Computed values

When a neutral B(i) center in trigonal Ti6NO (P-31c) (64 atoms/cell) is calculated with HSE06, the N(E) within ~0.4 eV of E_F is 0.372 states/eV per atom. We ran SevenNet-l3i5 (machine-learned potential) on the (100) tetragonal NbPd4 surface (I4/m) (film 15.6 angstroms in thickness) and found that its surface energy per unit area is 1.9 J/m^2. We ran r2SCAN on hexagonal Ru6GaGe (P-6m2) and found that its heat of formation is 0.1 eV per atom. When a neutral Rh interstitial in La2RhGe (Amm2) (24-atom cell, from the pure elements) is calculated with PET-MAD-S 1.6 (machine-learned potential), the ΔE_f is 0.1 eV. We ran r2SCAN on monoclinic ordered ScZr0.5Ti1.5MnP2 (Cm) (remark: doubtful) and found that its volume per atom is 16 Å^3/atom. We ran HSE06+D3 on a 2D form of rhombohedral PtSSe (R-3m) (number of layers: 4) and found that its computed E_gap is 1.0 eV. When an Al(In) center in beta-InSe (P63/mmc) (1/16 substitution) is calculated with HISS, the computed largest spacing between adjacent energy levels near the Fermi level is 1.639 eV and the computed E_LUMO − E_HOMO is 1.639 eV. In experiments on undoped InSe (P63/mmc), the band gap is 1.34 eV (12 K, photoluminescence). We ran PBEsol+DMFT on a Mn(Mo) center in alpha-MoO3 (25% Mn doping) and found that its largest paramagnetic-state d-shell local moment at long times is 0.762 Bohr magnetons and its max. instantaneous d moment is 1.914 Bohr magnetons.